DFT results

At the RPBE level, 2H-AgNiO2 in P63/mmc (remark: doubtful) shows a volume per atom of 12 Å³/atom. In experiments on AgNiO2 (R-3m), the volume is 11.45 Å³/atom (diffraction).

According to GFN1-xTB (tight binding), ordered Sn0.3Ge0.1Si0.6 in R3m has a volume per atom of 25 Å³/atom.

At the PBE level, ScGa2BN4 in Pm shows a volume per atom of 11 Å³/atom.

According to PBE+D3(BJ), ordered GaTe0.25Se0.75 in P3m1 has a volume per atom of 26 Å³/atom.

According to PET-OMAD-S (machine-learned potential), Ga2AlBAs4 in P3m1 has a volume per atom of 20 Å³/atom.

At the MACE-MPA-0 (machine-learned potential) level, delta3-MoN shows a volume per atom of 10 Å³/atom. Experiment gives MoN (P63mc) a volume of 10.01 Å³/atom (diffraction).

At the MACE-MPA-0 (machine-learned potential) level, Fe2PtNi5 in Cmmm shows a volume per atom of 12 Å³/atom.

According to MACE-MPA-0 (machine-learned potential), Suzuki-type Na6MnCl8 ([110] axis strained uniaxially by +3%) has a volume per atom of 25 Å³/atom. When unstrained Na6MnCl8 (Fm-3m) is measured, the volume is 23.59 Å³/atom (diffraction).

At the PET-OMat-S (machine-learned potential) level, InGaAsSb in I-4m2 shows a volume per atom of 30 Å³/atom.

At the PET-OMAD-S+D3(BJ) (machine-learned potential) level, ordered In0.5Ga0.5S in P-6m2 shows a volume per atom of 22 Å³/atom.

At the PBE level, NiSi in P63/mmc (B4-type starting model) shows a volume per atom of 16 Å³/atom. Experimentally, NiSi (Pnma) has a volume of 12.15 Å³/atom (diffraction).

According to PBEsol, Ge7C in Amm2 has a volume per atom of 20 Å³/atom.

According to PET-OMat-S (machine-learned potential), ZrNbTi2Si4 in Pmmm (under 2.5 GPa pressure) has a volume per atom of 16 Å³/atom.

According to PBEsol, Co3PdGeSi3 in Pm has a volume per atom of 12 Å³/atom.

According to PBE, Na2AuNbO4 in P-6m2 has a volume per atom of 15 Å³/atom.

At the r²SCAN level, GeSi2O6 in C2 shows a volume per atom of 13 Å³/atom.

According to PBE, WMo2 in Fmmm (+2% biaxial strain in the (100) plane) has a volume per atom of 16 Å³/atom.

According to vdW-DF-C09, AlGaHfMoO8 in Cm (-1.2% (010) biaxial strain) has a volume per atom of 12 Å³/atom.

According to PBEsol, ordered AlP0.25As0.5Sb0.25 in Cm has a volume per atom of 24 Å³/atom.

According to EAM (force field), Fe3Co7 in Amm2 (-1% (001) biaxial strain) has a volume per atom of 11 Å³/atom.

At the r²SCAN level, ZrNiAl in P-62m shows a volume per atom of 16 Å³/atom.

According to PBEsol, CdMg7S6Te2 in P3m1 has a volume per atom of 25 Å³/atom.

According to GFN1-xTB (tight binding), 2H-Ge (under 1.5 GPa pressure) has a volume per atom of 24 Å³/atom. In experiments on Ge (Fd-3m) at ambient pressure, the volume is 22.63 Å³/atom (diffraction).

According to PBEsol, cubic GeS in Fm-3m has a volume per atom of 19 Å³/atom. As measured, GeS (Pnma) has a volume of 20.48 Å³/atom (diffraction).

At the PET-OMAD-S+D3(BJ) (machine-learned potential) level, 2H-WSe2 in P63/mmc (+4.5% biaxial strain in the (0001) plane) shows a volume per atom of 20 Å³/atom. Experimentally, unstrained WSe2 (P63/mmc) has a volume of 20.26 Å³/atom (diffraction).

At the PET-OMat-S (machine-learned potential) level, Hf4Sn2SiGeO16 in Pmmm (+1% uniaxial strain along [010]) shows a volume per atom of 12 Å³/atom.

At the r²SCAN level, Cu3Se2 in P4mm shows a volume per atom of 17 Å³/atom. As measured, Cu3Se2 (P-421m) has a volume of 17.54 Å³/atom (diffraction).

At the rVV10 level, GeBi2Ga2Te7 in P-3m1 shows a volume per atom of 32 Å³/atom.

According to PET-MAD-S 1.6 (machine-learned potential), MgBi2O5 in Cmcm (under 9 GPa pressure) has a volume per atom of 14 Å³/atom.

According to PBE, cubic ScPb2TaO6 in Fm-3m has a volume per atom of 14 Å³/atom.

At the PBE level, HfWTe8 in P422 shows a volume per atom of 31 Å³/atom.

According to SevenNet-l3i5 (machine-learned potential), LiCuPbN2 in P-4m2 (under 12 GPa pressure) has a volume per atom of 12 Å³/atom.